Calculated properties

In4SnS3 (space group I4/mmm) was studied in r2SCAN (remark: without LO-TO splitting), where its highest zone-center phonon frequency equals 207 cm-1.
Within Vashishta (force field), wurtzite silicon carbide is found to have a volume of 10.2 Å³/atom. Experiment gives it a volume of 10.34 Å³/atom (diffraction).
Within LDA, AgAuIn2Bi2 (space group F222) is found to have a density of states within about 0.2 eV of the Fermi level of 0.396 states/eV per atom.
Within HISS, K4Na2PAs (space group P-6m2) is found to have a computed band gap of 1.11 eV.
Within optB86b-vdW, SrMg3Ga (space group Cmcm) (remark: doubtful: it includes the strain energy of another functional's geometry) is found to have a formation energy of -0.17 eV/atom.
Ga2SiS (space group I-42d) (+2% strain applied along the [100] axis) was studied in r²SCAN+D4, where its energy relative to the unstrained cell equals 1.899 meV/atom and its uniaxial stress, positive in tension equals 1.461 GPa.
ScBiS3 (space group P2_1/m) was studied in WC, where its mean electron effective mass equals 0.72 m_e.
Within r2SCAN, Ba3Zn2Sb4 (space group C2/m) is found to have a volume of 33.7 Å³/atom.